{"formula": "TaAgZn6", "sg": "P4/mmm", "xc": "hybrid DFT (HSE06)", "remark": "doubtful: it includes the strain energy of another functional's geometry", "formation enthalpy [eV per atom]": 0.02}
{"formula": "tetragonal Y3Ru2Au", "sg": "P4/mmm, #123", "xc": "PET-OMat-S (machine-learned potential)", "VRH shear modulus G [GPa]": 37.06, "VRH-averaged elastic modulus E [GPa]": 98.74, "elastic stiffness constant C11 [GPa]": 175.0, "elastic stiffness constant C12 [GPa]": 66.22, "elastic stiffness constant C13 [GPa]": 63.59, "elastic stiffness constant C33 [GPa]": 149.1}
{"formula": "orthorhombic In2Au4SbBi", "sg": "Fmmm, #69", "xc": "SCAN+rVV10", "remark": "doubtful: it relaxed to a cell whose proportions differ from the given one's by over 8%", "cell volume per atom [Å^3/atom]": 22.8}
{"formula": "orthorhombic ordered Hf0.25Ti0.75Ge", "sg": "Pmmm, #47", "case": "+2.25% shear strain between [100] and [010]", "xc": "DFT-PBEsol", "DOS near E_F (about ±0.2 eV) [states/eV per atom]": 0.553, "E_strain [meV/atom]": 0.983, "shear stress [GPa]": 0.842}
{"formula": "Hg2ZnSeTe2", "sg": "P3m1", "xc": "Stillinger-Weber (force field)", "VRH shear modulus G [GPa]": 16.31, "VRH-averaged elastic modulus E [GPa]": 43.97, "elastic stiffness constant C11 [GPa]": 66.40, "elastic stiffness constant C12 [GPa]": 35.94, "elastic stiffness constant C13 [GPa]": 36.79, "elastic stiffness constant C33 [GPa]": 83.47}
{"formula": "TiV4Nb", "sg": "F-43m", "xc": "DFT-PBEsol", "remark": "without LO-TO splitting", "highest Γ-point phonon frequency [cm^-1]": 352}
{"formula": "orthorhombic ordered Cd0.75Hg0.25S", "sg": "Amm2, #38", "xc": "DFT-PBEsol", "computed direct band gap [eV]": 0.520}
{"formula": "orthorhombic Ga2AlN3", "sg": "C222, #21", "xc": "GAM", "cell volume per atom [Å^3/atom]": 11.6}
{"formula": "LaPtGe2", "sg": "Cmcm", "case": "+1.2% uniaxial strain along [010]", "xc": "DFT (r2SCAN)", "lattice parameter along the a axis [angstrom]": 4.400, "b lattice parameter [angstrom]": 17.50, "lattice parameter c [angstrom]": 4.410, "ρ_calc [g/cm³]": 9.374, "mean nearest-neighbour (NN) spacing [angstrom]": 2.703, "minimum first-shell distance around Ge [angstrom]": 2.482, "expt.": "LaPtGe2 (Cmcm): a = 4.377, b = 17.186, c = 4.394 Å (X-ray diffraction, on the paper's own axes)"}
{"formula": "Li3AcBi2", "sg": "P-3m1", "xc": "hybrid DFT (HSE06)", "formation enthalpy [eV per atom]": -0.88}
{"formula": "orthorhombic Mn2PtAl3", "sg": "Pmmm, #47", "case": "spins 90° spiral", "xc": "hybrid DFT (HSE06)", "computed electronic band gap [eV]": 0.00}
{"formula": "monoclinic Ag4Pb", "sg": "C2/m, #12", "xc": "DFT (r2SCAN)", "remark": "doubtful: the cells may differ in a second way, such as a distortion that only some of them made, so their differences needn't come from the stated change", "compression modulus [GPa]": 78}
{"formula": "WV2SnS8", "sg": "P2/m", "xc": "HSE06+D3(BJ)", "remark": "doubtful: the cell isn't fully relaxed", "DOS near E_F (about ±0.4 eV) [states/eV per atom]": 0.184, "spin polarization around the Fermi energy [%]": -16.26, "highest spin magnetic moment among all atomic sites [μ_B]": 1.709}
{"formula": "orthorhombic TaWAs2", "sg": "Imm2, #44", "xc": "BEEF-vdW", "cell volume per atom [Å^3/atom]": 17.1}
{"formula": "MnPd2Pt9", "sg": "P4/mmm", "xc": "MACE-MPA-0 (machine-learned potential)", "cell volume per atom [Å^3/atom]": 15.4}
{"formula": "Mo2ZnC", "sg": "R3m", "xc": "PET-OMAD-S (machine-learned potential)", "VRH shear modulus G [GPa]": 91.87, "VRH-averaged elastic modulus E [GPa]": 233.9, "elastic stiffness constant C11 [GPa]": 286.6, "elastic stiffness constant C12 [GPa]": 89.71, "elastic stiffness constant C13 [GPa]": 130.8, "elastic stiffness constant C33 [GPa]": 269.0}
{"formula": "Mg2GaAl3O8", "sg": "R3m", "case": "-1.2% biaxial strain in the (10-10) plane", "xc": "hybrid DFT (HSE06)", "m_e* [mₑ]": 0.37}
{"formula": "Au3Cu", "sg": "Pmmn", "xc": "DFT (r2SCAN)", "formation enthalpy [eV per atom]": -0.01, "expt.": "Au3Cu (phase not stated): formation enthalpy -16.1 kJ/mol, or -0.0417 eV/atom (298 K)"}
{"formula": "rhombohedral Ga3B4N4P3", "sg": "R3m, #160", "case": "at 4.5 GPa", "xc": "r2SCAN+rVV10", "volumetric strain [%]": -3.938}
{"formula": "monoclinic SrAl2O4", "xc": "DFT-PBEsol", "reciprocal of the direction-averaged inverse hole effective mass [mₑ]": 3.913}
{"formula": "tetragonal MnNiSi4", "sg": "P4/mmm, #123", "xc": "MACE-MPA-0 (machine-learned potential)", "elastic stiffness constant C44 [GPa]": 86.55, "Voigt-Reuss-Hill Poisson ratio ν_VRH": 0.291, "polycrystalline longitudinal sound velocity [km/s]": 7.429, "v_t (polycrystal) [km/s]": 4.033, "Θ_D (elastic) [K]": 569.5}
{"formula": "orthorhombic Be2ZnS2Se", "sg": "Cmc21, #36", "xc": "DFT (r2SCAN)", "ρ_calc [g/cm³]": 3.707, "mean nearest-neighbour (NN) spacing [angstrom]": 2.174, "lattice parameter along the a axis [angstrom]": 10.94, "b lattice parameter [angstrom]": 6.259, "lattice parameter c [angstrom]": 5.925, "average distance from the Be site to its 4 nearest neighbors [angstrom]": 2.153}
{"formula": "orthorhombic VB", "sg": "Pnma, #62", "xc": "AM05", "computed electronic band gap [eV]": 0.00, "expt.": "VB (Cmcm): band gap 0 eV (metallic, no gap)"}
{"formula": "Fe4PtNi", "sg": "P6/mmm", "case": "+1% biaxial strain in the (0001) plane", "xc": "EAM (force field)", "cell volume per atom [Å^3/atom]": 11.6}